DFT results

SevenNet-l3i5 (machine-learned potential) run on Hf2MoNbN4 (I-4m2) finished: cell volume per atom = 11.3 A^3/atom
SevenNet-l3i5 (machine-learned potential) run on intermetallic Ti₂RuMo (P4/mmm, no. 123) finished: cell volume per atom = 15.1 A^3/atom
PBE run on Be (P63/mmc) finished: cell volume per atom = 7.9 A^3/atom [observed: volume = 8.11 Å³/atom (diffraction)]
r2SCAN run on zinc-blende GaP finished: cell volume per atom = 20.6 A^3/atom [observed: volume = 20.24 Å³/atom (diffraction)]
GFN1-xTB (tight binding) run on alpha-Sn (Fd3̄m, no. 227) finished: cell volume per atom = 34.4 A^3/atom [observed: volume = 34.19 Å³/atom (diffraction)]
LDA run on rhombohedral NaN₃, under uniaxial strain of +3% in the [0001] direction finished: cell volume per atom = 13.3 A^3/atom
PET-OMAD-S (machine-learned potential) run on K2NiF4-type SnBa₂O₄ finished: cell volume per atom = 16.3 A^3/atom [observed: volume = 16.17 Å³/atom (diffraction)]
PBEsol run on L12 Co₃Ta finished: cell volume per atom = 11.6 A^3/atom [observed: volume = 12.36 Å³/atom (diffraction)]
LDA run on CaRu2Ge2 (I4/mmm) finished: cell volume per atom = 17.3 A^3/atom
MACE-MPA-0 (machine-learned potential) run on MoTiSiC (P6₃mc, no. 186) finished: cell volume per atom = 12.8 A^3/atom
PET-OMat-S (machine-learned potential) run on intermetallic LaAl (Cmcm, no. 63) finished: cell volume per atom = 29.4 A^3/atom
EAM (force field) run on A15 AuZr₃ finished: cell volume per atom = 23.0 A^3/atom [observed: volume = 20.64 Å³/atom (diffraction)]
PBEsol run on vanadium zirconium titanium nitride (VZrTiN₃) (I4mm, no. 107) finished: cell volume per atom = 10.1 A^3/atom
PET-MAD-S 1.6+D3(BJ) (machine-learned potential) run on scandium aluminum nitride (ScAlN₂) (P4̄m2, no. 115), biaxially strained by -0.8% in the (001) plane finished: cell volume per atom = 12.2 A^3/atom
LDA run on yttrium cobalt silicide (YCo₂Si₂) (I4/mmm, no. 139) finished: cell volume per atom = 13.9 A^3/atom
PBEsol run on magnesium mercury sulfide (MgHgS₂) (P4̄m2, no. 115), under uniaxial strain of -1% in the [001] direction finished: cell volume per atom = 23.8 A^3/atom